Simulation summary

Calculations on θ-aluminum(III) oxide with PBE+D3 yield a volume of 9.5 Å³/atom. As measured, it has a volume of 9.37 Å³/atom (diffraction).

With rev-vdW-DF2, we obtain for trigonal SnBi4Te7 in P-3m1 a volume of 34.3 Å³/atom.

Calculations on GeSiO4 in P63 (at 6 GPa) with PBEsol yield a volume of 14.6 Å³/atom.

Calculations on rhombohedral K4CrPtF12 in R-3m (+0.5% isotropic strain within the (0001) plane) with MACE-MPA-0 (machine-learned potential) yield a volume of 17.7 Å³/atom.

With PBE, we obtain for tetragonal vanadium(IV) oxide in I4_1/amd a volume of 11.0 Å³/atom. As measured, VO2 (P21/c) has a volume of 9.84 Å³/atom (diffraction).

Calculations on monoclinic MnC2O6 in P2_1/c (magnetic ordering: ferromagnetic) with r2SCAN+D3(BJ) yield a volume of 13.3 Å³/atom. In the lab, MnC2O6 (C2/c) shows a volume of 14.68 Å³/atom (diffraction).

With LDA, we obtain for A15 Ta3Au (-0.75% isotropic strain within the (001) plane) a volume of 16.7 Å³/atom. Measurements on unstrained Ta3Au (Pm-3n) find a volume of 17.78 Å³/atom (diffraction).

Calculations on Hf3Zr5N8 in P-6m2 (P-6m2 order with 12% unlike pairs) with LDA yield a volume of 11.4 Å³/atom.

Calculations on zincblende zinc monosulfide in F-43m (+2% isotropic strain within the (001) plane) with PBEsol yield a volume of 19.5 Å³/atom. In the lab, unstrained ZnS (F-43m) shows a volume of 19.09 Å³/atom (diffraction).

Calculations on trigonal MgZn2N2 in P-3m1 with PET-OMAD-S (machine-learned potential) yield a volume of 10.8 Å³/atom.

With PBE, we obtain for Rh2Sn in Pnma (-1% uniaxial strain along [010]) a volume of 16.1 Å³/atom. In the lab, unstrained Rh2Sn (Pnma) shows a volume of 15.94 Å³/atom (diffraction).

With PBE, we obtain for rhombohedral copper aluminum dioxide in R3m (at a pressure of 4.5 GPa) a volume of 9.6 Å³/atom. Experiment gives CuAlO2 (R-3m) at ambient pressure a volume of 10.04 Å³/atom (diffraction).

With PET-OMAD-S (machine-learned potential), we obtain for beta-brass (CuZn) in Pm-3m (at 5 GPa) a volume of 11.9 Å³/atom. Measurements on CuZn (Pm-3m) at ambient pressure find a volume of 12.77 Å³/atom (diffraction).

Calculations on tetragonal ordered HgS0.75Te0.25 in I-42m (-1.2% isotropic strain within the (001) plane) with PBE yield a volume of 29.6 Å³/atom.

Calculations on hexagonal ScNb2 in P6_3/mmc with PW91 yield a volume of 19.4 Å³/atom.

Calculations on Fe5Ni in Cmmm with PBE yield a volume of 11.8 Å³/atom.

With PET-MAD-S 1.6 (machine-learned potential), we obtain for rhombohedral ZnBiF6 in R-3 (+1.2% uniaxial deformation along [0001]) (remark: doubtful: it relaxed to a cell whose proportions differ from the given one's by over 8%) a volume of 14.5 Å³/atom.

Calculations on L12 Ni3Fe in Pm-3m with revPBE yield a volume of 11.3 Å³/atom. As measured, Ni3Fe (Pm-3m) has a volume of 11.14 Å³/atom (diffraction).

Calculations on hexagonal chromium(III) nitride in P-6m2 with PET-OMAD-S (machine-learned potential) yield a volume of 7.8 Å³/atom. In experiments on CrN (Fm-3m), the volume is 8.92 Å³/atom (diffraction).

With SCAN, we obtain for TiNbAl6 in Cmmm a volume of 15.7 Å³/atom.

Calculations on B2 MgTl in Pm-3m with PBE yield a volume of 25.0 Å³/atom. Measurements on it find a volume of 23.88 Å³/atom (diffraction).

With PBE, we obtain for rhombohedral KSbN2O8 in R-3 a volume of 12.3 Å³/atom.

Calculations on tetragonal Ag2PbSnSe4 in I-4 with PBE yield a volume of 31.4 Å³/atom.

With PBEsol, we obtain for rhombohedral TiCrCo2Sb2 in R3m (+1% uniaxial deformation along [11-20]) a volume of 16.2 Å³/atom.